rhombohedral S2Se4Zr3 (space group R3) (-1% strain applied along the [0001] axis) was studied in HSE06+D3, where its frequency of the lowest Γ-point optical mode (negative values denote imaginary frequencies) equals 65.73 1/cm.
Within HSEsol, CrB-type ScSi (space group Cmcm) (at 5 GPa) is found to have a frequency of the lowest Γ-point optical mode (negative values denote imaginary frequencies) of 205.7 1/cm.
orthorhombic ordered K0.75Na0.25Cl (space group Cmmm) was studied in optB88-vdW, where its frequency of the lowest Γ-point optical mode (negative values denote imaginary frequencies) equals 62.33 1/cm.
orthorhombic AuGaSSe (space group I212121) (lattice fixed to that of AgGaSSe) was studied in r2SCAN, where its frequency of the lowest Γ-point optical mode (negative values denote imaginary frequencies) equals -37.53 1/cm.
Within r2SCAN, rhombohedral Nb4W (space group R-3m) is found to have a frequency of the lowest Γ-point optical mode (negative values denote imaginary frequencies) of 144.2 1/cm.
In the lab, unstrained AsZn (Pbca) shows a thermal conductivity of 2 W/(m K) (295 K, total conductivity measured at 2-400 K). orthorhombic AsZn (-0.8% strain applied along the [010] axis) was studied in PBEsol, where its frequency of the lowest Γ-point optical mode (negative values denote imaginary frequencies) equals 49.84 1/cm, its direction-averaged lattice contribution to the thermal conductivity at 300 K equals 2.839 W/m·K and its orientation-averaged phonon thermal conductivity at 300 K for isotopically pure material equals 2.851 W/m·K.
cubic AgGa2Sc (space group Fm-3m) was studied in PBEsol, where its frequency of the lowest Γ-point optical mode (negative values denote imaginary frequencies) equals 113.5 1/cm.
tetragonal As3CsMg4 (space group P4/mmm) was studied in r2SCAN, where its frequency of the lowest Γ-point optical mode (negative values denote imaginary frequencies) equals 38.90 1/cm, its mean electronic dielectric constant ε_∞ equals 6.390 and its n_avg (long-wavelength limit, mean over directions) equals 2.528.
monoclinic CsSe4TeTl (space group Cm) was studied in PBEsol, where its frequency of the lowest Γ-point optical mode (negative values denote imaginary frequencies) equals 28.69 1/cm.
rhombohedral ordered In0.5Al0.5P0.5Sb0.5 (space group R3m) was studied in PET-OMat-S (machine-learned potential), where its frequency of the lowest Γ-point optical mode (negative values denote imaginary frequencies) equals 35.10 1/cm.
B2Ga4As3Sb3 (space group P3m1) was studied in PBEsol (remark: metallic, and in good metals electrons carry most of the heat; the lattice part leaves out scattering by electrons, so may be too high), where its frequency of the lowest Γ-point optical mode (negative values denote imaginary frequencies) equals 32.39 1/cm, its direction-averaged lattice contribution to the thermal conductivity at 300 K equals 5.210 W/m·K, its lattice contribution to the thermal conductivity normal to the c axis at 300 K equals 5.069 W/m·K and its orientation-averaged phonon thermal conductivity at 300 K for isotopically pure material equals 5.252 W/m·K.
trigonal Hg3S2Se (space group P31m) was studied in r2SCAN, where its frequency of the lowest Γ-point optical mode (negative values denote imaginary frequencies) equals 20.26 1/cm.